Formula & Symmetry & experiment & Functional & Theoretical band gap [eV] \\
\hline
ilmenite-type MgGeO3 & R-3 & MgGeO3 (Pbca): optical gap = 5.68 eV (polycrystal, 295 K, diffuse reflectance) & optPBE-vdW & 3.7 \\